rhombohedral Cu2 Dy1 In1 Ni3 (R3̄m)
functional: DFT-PBE
a-axis lattice constant: 4.942 Å
lattice constant c: 29.51 Å

W<sub>3</sub>Pt (Pm-3m, no. 221)
functional: DFT (LDA)
density of states N(E) averaged over approximately E<sub>F</sub> ± 0.2 eV: 0.727 states/eV per atom
mean Fermi speed: 6.516 10⁵ m/s
Voigt–Reuss–Hill shear modulus: 140.0 GPa
Young's modulus (Voigt–Reuss–Hill average): 370.2 GPa
c<sub>11</sub>: 450.1 GPa
c<sub>12</sub>: 296.2 GPa

ordered Sn<sub>0.5</sub>Si<sub>0.5</sub>O<sub>2</sub> (R-3m, no. 166)
functional: SevenNet-0+D3(BJ) (machine-learned potential)
c<sub>44</sub>: 16.45 GPa
isotropic Poisson ratio (VRH): 0.385
longitudinal sound velocity v<sub>l</sub> (polycrystalline): 7.162 km/s
isotropic aggregate V<sub>S</sub>: 3.098 km/s
Debye temperature from elastic wave velocities: 370.0 K

trigonal Ge3 S1 Se1 Te1 (P3m1)
functional: DFT (LDA)
ΔH<sub>f</sub>: -0.2 eV atom⁻¹

berndtite (tin(IV) sulfide) (P-3m1, no. 164), under uniaxial strain of -2.4% in the [1-100] direction
functional: PBE+D3(BJ)
remark: without LO-TO splitting
highest Γ-point phonon frequency: 340 cm^-1
experiment: unstrained SnS2 (P-3m1): highest zone-centre phonon = 339 cm⁻¹ (single crystal, room-temperature far-infrared reflectivity)

Ge<sub>11</sub>C (Cm, no. 8)
functional: SevenNet-0 (machine-learned potential)
V/N: 21 Å3/atom

Pd<sub>2</sub>Ni<sub>2</sub>GeSi<sub>3</sub> (Pm, no. 6)
functional: PET-OMat-S (machine-learned potential)
remark: without LO-TO splitting
highest Γ-point phonon frequency: 404 cm^-1

lithium tellurite (C2/c, no. 15), (001)-plane biaxial strain: -1.2%
functional: PBE+D3(BJ)
maximum first-shell bond length around lithium: 1.983 Å
out-of-plane strain ε<sub>⊥</sub> for the (001) orientation: 0.780 %

LaZn<sub>2</sub> (Imma, no. 74), (001)-plane biaxial strain: +1.6%
functional: AM05
density of states N(E) averaged over approximately E<sub>F</sub> ± 0.2 eV: 0.785 states/eV per atom

TiPt<sub>2</sub>Se<sub>3</sub>S<sub>3</sub>, nanosheet
functional: HSEsol
remark: doubtful: the step to a band edge, which was taken from another method's bands, may not hold here
computed minimum direct band gap: 0.625 eV

ScAlN2 (C2/m)
functional: DFT-PBEsol
volumetric mass density: 3.616 g cm⁻³
⟨d<sub>NN</sub>⟩: 1.973 Å
a-axis lattice constant: 10.51 Å
lattice parameter b: 3.468 Å
lattice constant c: 6.173 Å
angle between the a and c axes of the conventional cell: 125.3 degrees

Li<sub>2</sub>AgAlN<sub>2</sub> (Pmn2<sub>1</sub>, no. 31)
functional: PET-MAD-S 1.6 (machine-learned potential)
ΔH<sub>f</sub>: -0.5 eV atom⁻¹